Computed values

compound	symmetry	system	method	result	experimental value
lacunar spinel V4GaSe8	F-43m	(001) surface, 5.0 Å film	PBEsol+DMFT	calculated band gap 0.00 eV	bulk V4GaSe8 (cubic lacunar spinel, F-43m): band gap 0.17 eV (single crystal, 300 K, infrared reflectivity)
monoclinic Se<sub>8</sub>SnTaZr<sub>2</sub>	Pm, no. 6	isolated sheet, 2 layers thick	r2SCAN+D3(BJ)	mean density of states in a window of roughly ±0.2 eV centred on E<sub>F</sub> 0.250 states/eV per atom	-